{"formula": "α-NaFeO2-type sodium indate", "case": "cell parameters taken from CuInO2", "xc": "PBE", "elastic stiffness coefficient c11 [GPa]": 190.4, "elastic stiffness coefficient c12 [GPa]": 79.68, "elastic stiffness coefficient c13 [GPa]": 119.7, "elastic stiffness coefficient c33 [GPa]": 342.2, "elastic stiffness coefficient c44 [GPa]": -57.24}
{"formula": "tetragonal ScLaGe", "sg": "No. 139", "xc": "r2SCAN", "remark": "without LO-TO splitting", "highest-frequency Γ mode without LO–TO splitting [cm^-1]": 240}
{"formula": "LaNiAsO", "sg": "P4/nmm", "case": "at 4 GPa", "xc": "r2SCAN", "N(E) within ~0.2 eV of E_F [states/eV per atom]": 0.382}
{"formula": "hexagonal ordered Sn0.5Ge0.5", "sg": "No. 194", "xc": "r2SCAN", "N(E) within ~0.2 eV of E_F [states/eV per atom]": 0.500}
{"formula": "rhombohedral CeC3O6H3", "sg": "No. 160", "xc": "HSE06+D3(BJ)", "maximum spin magnetic moment on a single atom [μ_B]": 0.977}
{"formula": "rhombohedral AlRh4Zr2Sb", "sg": "No. 166", "case": "biaxially strained by +1% in the (0001) plane", "xc": "PBEsol", "V/N [Å³ per atom]": 16.3}
{"formula": "hieratite (potassium hexafluorosilicate)", "case": "under uniaxial strain of +3% in the [111] direction", "xc": "HSEsol", "computed minimum direct energy gap [eV]": 9.659, "experiment": "unstrained K2SiF6 (Fm-3m): optical gap = 9.6 eV (powder, 7.3 K, exciton peak in synchrotron VUV luminescence excitation spectrum)"}
{"formula": "tetragonal ordered Hf0.75Zr0.25O2", "sg": "No. 111", "case": "biaxially strained by +0.5% in the (001) plane", "xc": "PBE0@PBE", "computed minimum direct energy gap [eV]": 7.145}
{"formula": "double perovskite ReMnCa2O6", "xc": "PBE+U", "lattice parameter a [Å]": 5.471, "lattice constant b [Å]": 5.710, "unit-cell edge length c [Å]": 9.555, "cell angle beta (conventional cell) [deg]": 124.7, "experiment": "a = 5.434, b = 5.628, c = 7.761 Å (monoclinic double perovskite, 300 K, thermal neutron powder diffraction, on the paper's own axes)"}
{"formula": "orthorhombic Mo3TaAs4", "sg": "No. 42", "xc": "PBEsol", "remark": "doubtful: it includes the strain energy of another functional's geometry", "energy relative to the Pmm2 ordering [meV/atom]": 0.299}
{"formula": "SnPb2S3", "sg": "Immm", "case": "+3% biaxial strain in the (001) plane", "xc": "PET-MAD-S 1.6 (machine-learned potential)", "min. optical phonon freq. at Γ (imag. as negative) [cm^-1]": -131.8}
{"formula": "monoclinic ordered In0.25Ga0.75Sb", "sg": "No. 6", "xc": "PET-MAD-S 1.6 (machine-learned potential)", "V/N [Å³ per atom]": 30.4}
{"formula": "In3GaSe3S", "sg": "P3m1", "case": "at 8 GPa", "xc": "LDA", "V/N [Å³ per atom]": 22.2}
{"formula": "tetragonal SmB5P", "sg": "No. 99", "case": "+3.6% strain along [001], no Poisson relaxation", "xc": "SevenNet-0 (machine-learned potential)", "strain energy per atom [meV/atom]": 2.028, "applied uniaxial stress (σ > 0 for tension) [GPa]": 1.986}
{"formula": "tetragonal Sc2YN3", "sg": "No. 139", "case": "+2.4% biaxial strain parallel to (001), zero out-of-plane strain", "xc": "HSEsol", "computed minimum direct energy gap [eV]": 1.338}
{"formula": "Ba2ZrTiO6", "sg": "P4/mmm", "xc": "PBEsol", "computed minimum direct energy gap [eV]": 2.271}
{"formula": "SnGe2O6", "sg": "C2", "case": "+1.2% biaxial strain in the (001) plane", "xc": "r2SCAN", "electron effective mass [m_e]": 0.40}
{"formula": "beta-tungsten disilicide", "xc": "PBEsol", "remark": "doubtful: it includes the strain energy of another functional's geometry", "E − E(MoSi2-type) [meV/atom]": 67.95}
{"formula": "monoclinic GaLuO3", "sg": "No. 8", "xc": "SCAN", "remark": "doubtful", "harmonic average of the effective mass of holes over crystal directions [m_e]": 5.280}
{"formula": "NaLiS2", "sg": "P63/mmc", "case": "-3% biaxial strain in the (0001) plane", "xc": "RPBE", "V/N [Å³ per atom]": 20.0}
{"formula": "Bi2S3", "sg": "R-3m", "xc": "PBE+D3(BJ)", "arithmetic mean of the Voigt and Reuss shear moduli [GPa]": 24.27, "Hill-averaged Young's modulus [GPa]": 60.10, "elastic stiffness coefficient c11 [GPa]": 95.45, "elastic stiffness coefficient c12 [GPa]": 27.06, "elastic stiffness coefficient c13 [GPa]": 22.02, "experiment": "Bi2S3 (Pnma): Young's modulus = 41.5 GPa"}
{"formula": "LiScS2", "sg": "R-3m", "xc": "r2SCAN", "min. optical phonon freq. at Γ (imag. as negative) [cm^-1]": 180.3}
{"formula": "monoclinic BiAsSe4", "sg": "No. 8", "xc": "PET-OMat-S (machine-learned potential)", "formation energy per atom [eV/atom]": 0.01}
{"formula": "antiperovskite Ca3SnO", "sg": "Pm-3m", "case": "+4.5% shear strain between [001] and [110]", "xc": "LDA", "strain energy per atom [meV/atom]": 7.601, "shear stress component [GPa]": 2.603}